Pb3S2Se [I4/mmm, tetragonal] by PBEsol -> lattice parameter a 4.232 Å, c-axis lattice parameter 17.87 Å, D_calc 7.933 g/cc, mean nearest-neighbour distance 2.944 Å, average bond length from Pb to its 6 closest atoms 2.988 Å
alpha-lead fluoride [Pnma, orthorhombic] by r²SCAN -> lattice parameter a 6.408 Å, b-axis length 3.880 Å, c-axis lattice parameter 7.666 Å, D_calc 8.545 g/cc, mean nearest-neighbour distance 2.440 Å, closest atom–atom distance 2.434 Å; vs experiment: a = 6.447, b = 3.902, c = 7.651 Å (cotunnite (alpha), powder, 300 K, Pnma setting, x-ray diffraction, on the paper's own axes), density = 8240 kg/m³, or 8.24 g/cm³ (orthorhombic, 298 K)
Zn3In2O6 [R3m] by PBEsol -> lattice parameter a 3.402 Å, c-axis lattice parameter 41.65 Å
ScInGa2O6 [R3, rhombohedral], point defect Hg_In, 1 in 4 by PBEsol -> lattice parameter a 5.230 Å, c-axis lattice parameter 13.90 Å, average distance from the dopant site to its 6 nearest neighbors 2.296 Å, lattice volume change on a per-atom basis 0.766 %